Simulation summary

With GFN1-xTB (tight binding), we obtain for In5P4As (Imm2) a shear modulus (Hill average) of 23.24 GPa and a Young's modulus (Hill average) of 62.26 GPa. Calculations on Y3GaP4 (Pm-3m) (on the lattice of Y3InP4) with r2SCAN meta-GGA yield a shear modulus (Hill average) of 44.95 GPa, a Young's modulus (Hill average) of 112.8 GPa, an elastic constant C11 of 165.2 GPa, an elastic constant C12 of 32.42 GPa, an elastic constant C44 of 34.47 GPa and a Poisson's ratio (Hill average) of 0.255. With GFN1-xTB (tight binding), we obtain for wurtzite GaN (P63mc) a shear modulus (Hill average) of 52.91 GPa, a Young's modulus (Hill average) of 134.4 GPa, an elastic constant C11 of 175.6 GPa, an elastic constant C12 of 64.40 GPa, an elastic constant C13 of 49.36 GPa and an elastic constant C33 of 201.1 GPa. In experiments on it, the shear modulus is 118 GPa, the Young's modulus is 294 GPa, the C11 is 377 GPa (wurtzite, single crystal, 300 K, ultrasound resonance), the C12 is 129.2 GPa (wurtzite, single crystal, 303 K, resonant ultrasound spectroscopy with laser-Doppler interferometry), the C13 is 110 GPa (wurtzite, 298 K) and the C33 is 398 GPa (single crystal, 300 K). Calculations on ordered Cd0.5Zn0.5Se (R3m, rhombohedral) with PET-MAD-S 1.6 (machine-learned potential) yield a shear modulus (Hill average) of 20.10 GPa, a Young's modulus (Hill average) of 53.51 GPa, an elastic constant C11 of 81.92 GPa, an elastic constant C12 of 36.47 GPa, an elastic constant C13 of 36.11 GPa and an elastic constant C33 of 95.98 GPa. With MACE-MPA-0 (machine-learned potential), we obtain for ordered Sn0.75Si0.25O2 (Immm, orthorhombic) a shear modulus (Hill average) of 90.54 GPa, a Young's modulus (Hill average) of 234.1 GPa, a Poisson's ratio (Hill average) of 0.293, a longitudinal speed of sound in a polycrystal of 7.045 km/s, a transverse speed of sound in a polycrystal of 3.812 km/s and an elastic Debye temperature of 563.2 K. With PET-OMat-S (machine-learned potential), we obtain for Sn3Ge4Si3 (R3m) a shear modulus (Hill average) of 35.03 GPa, a Young's modulus (Hill average) of 86.30 GPa, an elastic constant C11 of 104.0 GPa, an elastic constant C12 of 30.11 GPa, an elastic constant C13 of 25.17 GPa and an elastic constant C33 of 114.1 GPa. With MACE-MPA-0 (machine-learned potential), we obtain for Co2FeNi3 (P2/m, monoclinic) a shear modulus (Hill average) of 105.6 GPa and a Young's modulus (Hill average) of 271.1 GPa. Calculations on Mn2OSe (P-4m2, tetragonal) with PET-OMat-S (machine-learned potential) yield a shear modulus (Hill average) of 16.88 GPa and a Young's modulus (Hill average) of 46.64 GPa. With EAM (force field), we obtain for AgW (Cmmm, orthorhombic) (remark: doubtful: the cell is unstable against strain in DFT) a shear modulus (Hill average) of 64.29 GPa and a Young's modulus (Hill average) of 174.8 GPa. With GGA-PBE, we obtain for omeiite (As2Os) (Pnnm, orthorhombic) a shear modulus (Hill average) of 119.2 GPa, a Young's modulus (Hill average) of 288.1 GPa, a Poisson's ratio (Hill average) of 0.209, a longitudinal speed of sound in a polycrystal of 5.472 km/s and a transverse speed of sound in a polycrystal of 3.321 km/s. With GFN1-xTB (tight binding), we obtain for AlAs3Ga3Sb (Cm, monoclinic) a shear modulus (Hill average) of 26.38 GPa, a Young's modulus (Hill average) of 68.72 GPa, a Poisson's ratio (Hill average) of 0.302, a Vickers hardness (empirical estimate) of 3.984 GPa, a longitudinal speed of sound in a polycrystal of 4.347 km/s and a transverse speed of sound in a polycrystal of 2.314 km/s. With SevenNet-l3i5+D3(BJ) (machine-learned potential), we obtain for ordered Hg0.5Cd0.5Se (P6_3mc, hexagonal) a shear modulus (Hill average) of 11.06 GPa, a Young's modulus (Hill average) of 30.82 GPa, an elastic constant C11 of 64.35 GPa, an elastic constant C12 of 43.89 GPa, an elastic constant C13 of 36.51 GPa and an elastic constant C33 of 72.49 GPa.